Formula & Space group & System & Theory & Result & expt. \\
\hline
orthorhombic O2 Rb2 & Immm, #71 & - & HSE06 & net spin moment 0.00 μB per atom & - \\
trigonal B6 Ga5 O18 Sc1 & P$\bar{3}$, #147 & - & r2SCAN & net spin moment 0.00 μB per atom & - \\
orthorhombic Ba1 Sc2 Se4 & Cmcm, #63 & - & r2SCAN+rVV10 & heat of formation -2.10 eV/atom & - \\
orthorhombic I2 Mn10 Pd33 Rh1 & Amm2, #38 & - & r2SCAN & mass per unit volume 10.05 g/cm3; energy relative to competing phases 28 meV per atom; crystal binding energy relative to isolated atoms 4.14 eV/atom; D(E$_F$) 0.79 per eV per atom & - \\
trigonal Bi1 O6 Ti1 Y1 & P312, #149 & - & r2SCAN+rVV10 & mass per unit volume 6.26 g/cm3; crystal binding energy relative to isolated atoms 5.79 eV/atom & - \\
NbWC2 & P63/mmc & (20-21) surface & r2SCAN & surface energy σ 2.42 J/m^2 & - \\
rhombohedral Hf3 Hg2 N2 & R$\bar{3}$m, #166 & - & r2SCANh & heat of formation -1.09 eV/atom & - \\
tetragonal Be2 Cu1 Pt4 & I4/mmm, #139 & - & r2SCAN & bulk modulus B$_0$ 228 GPa & - \\
L12 YAl3 & Pm-3m & - & r2SCAN & heat of formation -0.44 eV/atom & YAl3 (P63/mmc): formation enthalpy -186 kJ/mol (give or take 0.019, at 298 K, by high-temperature Calvet calorimetry) \\
tetragonal Ga1 Ir2 O6 & P4$_2$/mnm, #136 & (110) face & r2SCAN & work function 6.42 eV & - \\
HgOsO4 & Cmmm & - & r2SCAN & net spin moment 0.00 μB per atom & - \\
orthorhombic Bi3 Cl1 I1 Na1 O3 S1 & Pmma, #51 & (001) face & r2SCAN+rVV10 & surface energy σ 0.12 J/m^2 & - \\